First-principles data

HSE12s predicts that Pb$_{3}$S$_{2}$Se [P2$_{1}$/m, No. 11] has a calculated minimum vertical band gap of 0.786 eV.
PBEsol gives the (100) surface of In3Al2AsSb4 [C2] (5.0 Å film) a calculated minimum vertical band gap of 0.870 eV.
HSE06 predicts that a (10-11) slab of magnesium hafnate [R-3, No. 148] (t$_{film}$ = 8.7 Å) has a calculated minimum vertical band gap of 5.346 eV.
HSEsol gives a (11-20) film of Ca2SF2 (about 10 Å thick (on the ordered crystal's own axes), with Pb for the outermost Ca) a calculated minimum vertical band gap of 3.211 eV.
HSE12 gives CsHg$_{2}$InSe$_{4}$ [I222, No. 23] a calculated minimum vertical band gap of 2.774 eV.
EV93 predicts that uranyl metaborate [C2/c, No. 15] has a calculated minimum vertical band gap of 2.464 eV.
HSE06 predicts that a (100) slab of Al$_{3}$B$_{2}$As$_{5}$ [Imm2, No. 44] (t$_{film}$ = 5.6 Å) has a calculated minimum vertical band gap of 0.677 eV.
HSE06 predicts that a (11-20) slab of BaSrO$_{2}$ [P-6m2, No. 187] (t$_{film}$ = 5.5 Å) has a calculated minimum vertical band gap of 1.724 eV.
HSE03 predicts that a 2D slab of germanium(II) telluride [P2$_{1}$2$_{1}$2$_{1}$, No. 19] (1-layer-thick film) has a calculated minimum vertical band gap of 1.794 eV.
PBEsol gives a (010) slab of CuCd$_{2}$GaS$_{4}$ [Cm, No. 8] (t$_{film}$ = 5.8 Å) a calculated minimum vertical band gap of 0.820 eV.
r2SCAN+SOC gives the (100) surface of KTlS [P21/m] (22.2 Å film) a calculated minimum vertical band gap of 1.958 eV.
PBEsol predicts that a (100) thin film of YAl$_{3}$O$_{6}$ (approximately 10 Å thick, indexed in the unit cell of the ordered structure) has a calculated minimum vertical band gap of 2.735 eV.
HSE06 predicts that the (11-20) surface of ScCuOS [R-3m] (5.4 Å film) has a calculated minimum vertical band gap of 1.993 eV.
vdW-DF-cx predicts that a 2D slab of WMo$_{2}$Se$_{3}$Te$_{3}$ [Cm, No. 8] (1-layer-thick film) has a calculated minimum vertical band gap of 1.391 eV.
HSEsol predicts that the (001) surface of Ge5Si [C2/m] (10.2 Å film, hydrogen-capped) has a calculated minimum vertical band gap of 2.090 eV.
HSE06 predicts that the (010) surface plane of ordered In0.25Ga0.25Al0.5N [#12] (t_film = 7.5 Å) has a calculated minimum vertical band gap of 0.567 eV.
HSE06 gives a (100) slab of Rb$_{2}$PdSSe [Imm2, No. 44] (t$_{film}$ = 7.4 Å) a calculated minimum vertical band gap of 1.367 eV.
vdW-DF2 predicts that BeTlCl$_{3}$ [C2/m, No. 12] has a calculated minimum vertical band gap of 4.234 eV.
r2SCAN+rVV10 predicts that a (110) slab of RbCl$_{2}$F [P4/mmm, No. 123] (t$_{film}$ = 8.4 Å) has a calculated minimum vertical band gap of 2.822 eV.
HSE06 gives a (100) slab of MgAg$_{2}$TiS$_{4}$ [I-4, No. 82] (t$_{film}$ = 5.6 Å) a calculated minimum vertical band gap of 2.880 eV.
HSE12s predicts that the (11-20) surface of RbAuTe [P63/mmc] (7.0 Å film) has a calculated minimum vertical band gap of 2.178 eV.
HSE06 gives a (010) slab of CsNa$_{2}$H$_{3}$ [Immm, No. 71] (t$_{film}$ = 9.5 Å) a calculated minimum vertical band gap of 3.909 eV.
vdW-DF3-opt1 predicts that RbBi2Br7 [P-1] has a calculated minimum vertical band gap of 2.812 eV.
PBEsol gives a (001) slab of RuSeTe [P2$_{1}$3, No. 198] (t$_{film}$ = 6.2 Å) a calculated minimum vertical band gap of 0.372 eV.
PBEsol predicts that beta-CsBiS$_{2}$ [P2$_{1}$/c, No. 14] has a calculated minimum vertical band gap of 1.659 eV. When it is measured, the band gap is 1.43 eV (β, CsSbS2 type).
HSE06@PBE predicts that a (11-20) slab of wurtzite aluminium arsenide (t$_{film}$ = 6.0 Å) has a calculated minimum vertical band gap of 2.124 eV. Experiment gives bulk AlAs (zincblende, F-43m) a smallest direct gap of 3.14 eV (300 K, transmission).
HSE06 gives a (001) slab of Ca$_{2}$BiF [P2$_{1}$/c, No. 14] (t$_{film}$ = 3.4 Å) a calculated minimum vertical band gap of 1.493 eV.
HISS+SOC predicts that the (010) surface of YTaN2O [Pmc21] (6.1 Å film) has a calculated minimum vertical band gap of 3.424 eV. Measurements on bulk YTaN2O (alloy, Pnma) find a band gap of 2.1 eV (diffuse reflectance).
optB86b-vdW predicts that a (100) slab of SnGeO$_{4}$ [Pmmm, No. 47] (t$_{film}$ = 7.6 Å) has a calculated minimum vertical band gap of 0.447 eV.
sX-LDA gives YAlN$_{2}$ [Pna2$_{1}$, No. 33] a calculated minimum vertical band gap of 3.258 eV.
rVV10 predicts that a 2D slab of YSiTe$_{3}$ [P-31m, No. 162] (1-layer-thick film) has a calculated minimum vertical band gap of 1.053 eV.
HISS predicts that the (010) surface of Tl2HgSe2 [Pbam] (5.7 Å film) has a calculated minimum vertical band gap of 2.178 eV.